Simulation summary

| crystal | space group | functional | refractive index anisotropy (Δn) | refractive index n | measured |
|---|---|---|---|---|---|
| Mg3CdS4 | P-43m | HSEsol, of the electrons alone, at long wavelengths | 0.000 | 2.035 | - |
| Bi4Ta2O11 | P-1 | r2SCANh, of the electrons alone, at long wavelengths | 0.078 | 2.308 | - |
| Tl2V3O8 | P4bm | HSE06, on the structure from r2SCAN+U, of the electrons alone, at long wavelengths | 0.060 | 1.969 | - |
| Al₂GeTe | P-4m2 | HSEsol, of the electrons alone, at long wavelengths | 0.030 | 3.155 | - |
| KAlTe₂ | I4/mcm | B3LYP, of the electrons alone, at long wavelengths | 0.270 | 2.245 | - |
| ordered Mg₀.₂₅Zn₀.₇₅O | Cm | r2SCANh, of the electrons alone, at long wavelengths | 0.016 | 1.886 | - |
| RbGdW2O8 | C2/c | HSE06, on the structure from r2SCAN+U, of the electrons alone, at long wavelengths | 0.057 | 1.983 | - |
| KNbAs₂O₈ | P2₁/c | r2SCAN, of the electrons alone, at long wavelengths | 0.086 | 1.707 | - |
| Bi2Pt2O7 | Fd-3m | r2SCANh, of the electrons alone, at long wavelengths | 0.000 | 2.764 | - |
| ordered PbZr₀.₄Ti₀.₆O₃ | Pmm2 | r2SCANh, of the electrons alone, at long wavelengths | 0.057 | 2.344 | PbZr0.4Ti0.6O3 (alloy, P4mm): refractive index 2.5 (film, at 800 nm, ellipsometry) |
| double perovskite Ca₂AlTaO₆ | - | r2SCANh, of the electrons alone, at long wavelengths | 0.013 | 1.959 | - |
| Ti₂SnO₆ | P-31m | r2SCAN, of the electrons alone, at long wavelengths | 0.273 | 2.378 | - |
| CaLaFeMoO₆ | Pc | HSE06, on the structure from r2SCAN+U, of the electrons alone, at long wavelengths | 0.163 | 2.576 | - |
| Y3In5O12 | Ia-3d | r2SCANh, of the electrons alone, at long wavelengths | 0.000 | 1.988 | - |
| Sr₂Mn₂O₅ | Pbam | HSE06, on the structure from r2SCAN, of the electrons alone, at long wavelengths | 0.023 | 2.211 | - |
| CdZn2Te3 | Cc | r2SCAN, of the electrons alone, at long wavelengths | 0.013 | 2.790 | - |
| AgZn₂GaS₄ | I-42m | HSE06, of the electrons alone, at long wavelengths | 0.018 | 2.334 | - |
| Hg2BeTe3 | Cmc21 | r2SCAN, of the electrons alone, at long wavelengths | 0.092 | 3.220 | - |
| Na₈Si₇O₁₈ | R-3c | r2SCAN, of the electrons alone, at long wavelengths | 0.005 | 1.592 | - |
| KNdO2 | R-3m | r2SCANh, of the electrons alone, at long wavelengths | 0.172 | 1.835 | - |
| Ba3Sr4O7 | Immm | HSE06, of the electrons alone, at long wavelengths | 0.005 | 1.877 | - |
| InS | I4/mmm | r2SCAN, of the electrons alone, at long wavelengths | 0.277 | 3.358 | - |
| SrNb6O16 | Cm | r2SCANh, of the electrons alone, at long wavelengths | 0.101 | 2.203 | - |
| Lu₂CdO₄ | Fd-3m | r2SCAN0, of the electrons alone, at long wavelengths | 0.000 | 1.885 | - |